At the DD-r2SCANH level, Si₂H₇NS (Cc) (+0.75% biaxial strain in the (001) plane) shows a computed energy gap of 5.2 eV.

At the sX-LDA level, MgCd₃Zn₂Se₆ (Cm) (-1.5% biaxial strain in the (001) plane) shows a computed energy gap of 1.7 eV.

According to HSE06, InGaS₃ (P6₁) (-1% biaxial strain in the (0001) plane) has a computed energy gap of 3.3 eV. In the lab, unstrained InGaS3 (P61) shows a band gap of 2.73 eV (imaging spectroscopic ellipsometry).

At the HSE06 level, BaNa₂HfSe₄ (I-42m) shows a computed energy gap of 3.4 eV.